DFT results

orthorhombic GeS
functional: r2SCAN+rVV10
hole mass (harmonic mean over directions): 1.023 m_e
highest zone-centre vibration of the computed cell: 338.6 cm⁻¹
measured: hole mass 1.59 m_e (orthorhombic layered, along b, 77 K, ARPES)

WTaN2 in P3m1, ε_biax = +4.5% in the (0001) plane, all other strains zero
functional: GGA-PBE
density of states within about 0.2 eV of the Fermi level: 0.736 states/eV per atom
mean Fermi velocity: 2.823 10⁵ m/s
energy relative to the unstrained cell: 69.58 meV/atom
mean in-plane stress, positive in tension: 18.00 GPa

FeI2, two-dimensional crystal, +2.4% equibiaxial in-plane strain
functional: r²SCAN
work function: 5.1 eV

W4SiGe5 in Imm2
functional: GGA-PBE
volume: 21 Å³/atom